First-principles data

formula; space group; case; theory; remark; calculated band gap Eg [eV]; measured
BaCuAlF₆; P312, no. 149; at 1.5 gigapascals; GW (G0W0@HSE06); -; 5.33; -
chalcopyrite silver aluminum sulfide; -; at 1 gigapascals; hybrid DFT (HSE06); -; 3.22; AgAlS2 (I-42d) at ambient pressure: band gap 3.13 eV (single crystal, room-temperature gap)
ordered PbS₀.₂₅Te₀.₇₅; R-3m, no. 166; +1.5% biaxial strain parallel to (0001); DFT (r2SCAN); -; 0.69; -
Fe5Al4Ge; P4/mmm; -; DFT (r2SCAN); -; 0.00; -
Ba₄TeSI₂; P-1, no. 2; -; vdW-DF3-opt2; -; 0.00; -
C12H8Br2AuN4; P-1; -; rVV10; doubtful: a missing or small moment may come from starting with too little spin, or none; 0.00; -
ordered Ta₀.₂₅Nb₀.₇₅Pt₂; Immm, no. 71; -; hybrid DFT (HSE06); -; 0.00; -
rhombohedral KNbO3; R3m; -1% biaxial strain in the (10-10) plane; B3PW91; -; 3.42; -
antimony trioxide (Sb₂O₃); Pccn, no. 56; uniaxially strained by -2.25% along [001], zero transverse strain; HSE06@PBE; -; 2.71; unstrained Sb2O3 (orthorhombic, Pccn): optical gap 3.3 eV
triclinic silver dimolybdate; -; -1% biaxial strain parallel to (100); DFT (r2SCAN); -; 1.69; unstrained Ag2Mo2O7 (P-1): band gap 2.63 eV (diffuse reflectance)
Au₂PdIn; I4/mmm, no. 139; -; optB86b-vdW; -; 0.00; -
Sr₂Au₃AlSi₄; P-4m2, no. 115; -; DFT-PBEsol; -; 0.00; -
AuAg₄In; Cmmm, no. 65; -; HSEsol; -; 0.00; -
C₂₄H₁₈N₆; P-1, no. 2; at 1 gigapascals; HSE06+D3(BJ); -; 0.49; -
Mg₂Hf₂SnO₈; C2/m, no. 12; -; evGW0@r2SCAN; -; 5.98; -
Ba4Pd; Fdd2; -; DFT-PBEsol; -; 0.00; -
CsNaHgBi; R3m, no. 160; -; hybrid DFT (HSE06); -; 0.00; -
TaTiPt₂; P4/mmm, no. 123; -; hybrid DFT (HSE06); -; 0.00; -
PbBi₂HfO₆; R3, no. 146; -; hybrid DFT (HSE06); -; 3.32; -
Sn₂PbTe₃; C2/c, no. 15; -; hybrid DFT (HSE06); -; 0.45; -
CaSn₂ZnO₄; Imm2, no. 44; -; HSE06+D3; -; 2.22; -
Cs4Rb4ZnHgBi4; C2/m; at 1.5 GPa; WC; -; 0.55; -
ordered Mg₀.₄Hg₀.₆Se; I-4m2, no. 119; with the lattice vectors of Mg₂Hg₃S₅; revM06; -; 2.98; -
Pt₂Au₃; I4/mmm, no. 139; -; OFR2; -; 0.00; -